DFT results

With r²SCAN, we obtain for Cu2HgPbS4 (I-42m) (+1% biaxial strain in the (001) plane) (remark: without LO-TO splitting) a top zone-centre optical mode of 295 cm^-1.

Calculations on tetragonal ordered In$_{0.4}$Al$_{0.6}$As (I-4m2) (external pressure of 1 GPa) with MACE-MPA-0+D3(BJ) (machine-learned potential) (remark: without LO-TO splitting) yield a top zone-centre optical mode of 356 cm^-1.

With GGA-PBEsol, we obtain for rhombohedral GaLa$_{4}$Zn$_{3}$ (R-3m) (remark: without LO-TO splitting) a top zone-centre optical mode of 129 cm^-1.

Calculations on Pb2CdSnSe4 (R3m) with AM05 (remark: without LO-TO splitting) yield a top zone-centre optical mode of 158 cm^-1.

Calculations on orthorhombic YZn (Cmcm) with PET-OMat-S (machine-learned potential) (remark: without LO-TO splitting) yield a top zone-centre optical mode of 178 cm^-1.

Calculations on rhombohedral ordered Na$_{0.5}$Li$_{0.5}$SnBr$_{3}$ (R3) (with the lattice vectors of NaLiSn$_{2}$Cl$_{6}$) with HISS+SOC (remark: without LO-TO splitting) yield a top zone-centre optical mode of 252 cm^-1.

Calculations on AlSc2Bi2N5 (No. 160) with r²SCAN (remark: without LO-TO splitting) yield a top zone-centre optical mode of 616 cm^-1.

Calculations on Ti2In (Cmcm) (-0.75% biaxial strain in the (001) plane) with r²SCAN (remark: without LO-TO splitting) yield a top zone-centre optical mode of 280 cm^-1.

With r²SCAN, we obtain for tetragonal AlAsIn$_{2}$P$_{2}$ (I-4m2) (+0.8% (001) biaxial strain) (remark: without LO-TO splitting) a top zone-centre optical mode of 394 cm^-1.

With HSE12s, we obtain for orthorhombic Al$_{5}$MoTi$_{2}$ (Pmmm) (remark: without LO-TO splitting) a top zone-centre optical mode of 371 cm^-1.

With GGA-PBEsol, we obtain for Rb5NaO2Te (P4/mmm) (remark: without LO-TO splitting) a top zone-centre optical mode of 412 cm^-1.

Calculations on monoclinic Br$_{6}$KV (C2/m) with GGA-PBEsol (remark: without LO-TO splitting) yield a top zone-centre optical mode of 240 cm^-1.

With SevenNet-l3i5 (machine-learned potential), we obtain for rhombohedral ordered CdS$_{0.2}$Se$_{0.6}$Te$_{0.2}$ (R3m) (remark: without LO-TO splitting) a top zone-centre optical mode of 194 cm^-1.

Calculations on triclinic CGe$_{3}$O$_{8}$ (P1) (with the lattice vectors of Si$_{3}$CO$_{8}$) with SevenNet-0 (machine-learned potential) (remark: without LO-TO splitting) yield a top zone-centre optical mode of 1042 cm^-1.

With HSE, we obtain for Rb3CuI2 (Immm) (+1% biaxial strain in the (001) plane) (remark: without LO-TO splitting) a top zone-centre optical mode of 71 cm^-1.

With SevenNet-l3i5 (machine-learned potential), we obtain for orthorhombic ordered Mo$_{0.25}$W$_{0.75}$ (Immm) (with the lattice vectors of TaW$_{3}$) (remark: without LO-TO splitting) a top zone-centre optical mode of 208 cm^-1.

Calculations on Hf3MnO (Pm-3m) with MACE-MPA-0 (machine-learned potential) (remark: without LO-TO splitting) yield a top zone-centre optical mode of 428 cm^-1.

Calculations on orthorhombic HgPb$_{2}$Sn$_{2}$Te$_{5}$ (Imm2) with r²SCAN (remark: without LO-TO splitting) yield a top zone-centre optical mode of 116 cm^-1.

With r²SCAN, we obtain for rhombohedral ordered Ge$_{0.5}$Si$_{3.5}$C (R3m) (external pressure of 4 GPa) (remark: without LO-TO splitting) a top zone-centre optical mode of 775 cm^-1.

With PET-MAD-S 1.6 (machine-learned potential), we obtain for tetragonal C$_{6}$HfMo$_{3}$Ta$_{2}$ (P4/mmm) (remark: without LO-TO splitting) a top zone-centre optical mode of 658 cm^-1.

Calculations on hexagonal HfPt$_{4}$YZn$_{2}$ (P-6m2) with GGA-PBEsol (remark: without LO-TO splitting) yield a top zone-centre optical mode of 216 cm^-1.

With HSE, we obtain for RuPtO4 (Cmmm) (+2.4% biaxial strain in the (001) plane) (remark: doubtful: the run may have ended in a false, metastable or unconverged electronic or spin state; without LO-TO splitting) a top zone-centre optical mode of 723 cm^-1.

With r²SCAN, we obtain for orthorhombic AgNi$_{2}$PdSn$_{2}$ (Cmmm) (under biaxial strain of +2.4% in the (100) plane, other dimensions fixed) (remark: without LO-TO splitting) a top zone-centre optical mode of 213 cm^-1.

Calculations on cubic S$_{2}$Sn (Fd-3m) (uniaxial [001] strain of -3.6%) with HSE (remark: without LO-TO splitting) yield a top zone-centre optical mode of 333 cm^-1. Experimentally, unstrained S2Sn (P-3m1) has a highest zone-centre phonon of 339 cm⁻¹ (single crystal, room-temperature far-infrared reflectivity).

Calculations on orthorhombic CN$_{3}$Ti$_{2}$V$_{2}$ (Cmmm) with PET-OMat-S (machine-learned potential) (remark: without LO-TO splitting) yield a top zone-centre optical mode of 696 cm^-1.

Calculations on monoclinic BiI$_{6}$Rh (C2) (uniaxial [100] strain of -0.75%) with r²SCAN+D3(BJ) (remark: without LO-TO splitting) yield a top zone-centre optical mode of 199 cm^-1.

Calculations on PtIr2Cu3 (P-6m2) with GGA-PBEsol (remark: without LO-TO splitting) yield a top zone-centre optical mode of 242 cm^-1.

With r²SCAN+D3(BJ), we obtain for monoclinic Mg$_{2}$O$_{7}$V$_{2}$ (C2/m) (-1.5% (100) biaxial strain) (remark: without LO-TO splitting) a top zone-centre optical mode of 952 cm^-1.

Calculations on TaCu2Al3 (P4/mmm) with PET-OMat-S (machine-learned potential) (remark: without LO-TO splitting) yield a top zone-centre optical mode of 293 cm^-1.

Calculations on orthorhombic Cl$_{3}$K$_{2}$Tl (Immm) (under biaxial strain of +1.5% in the (100) plane, other dimensions fixed) with DFT-LDA (remark: without LO-TO splitting) yield a top zone-centre optical mode of 157 cm^-1.

With MACE-MPA-0 (machine-learned potential), we obtain for AuTi3N2 (No. 194) (remark: without LO-TO splitting) a top zone-centre optical mode of 505 cm^-1.

Calculations on MgCd6Se5Te2 (R3m) with MACE-MPA-0 (machine-learned potential) (remark: without LO-TO splitting) yield a top zone-centre optical mode of 286 cm^-1.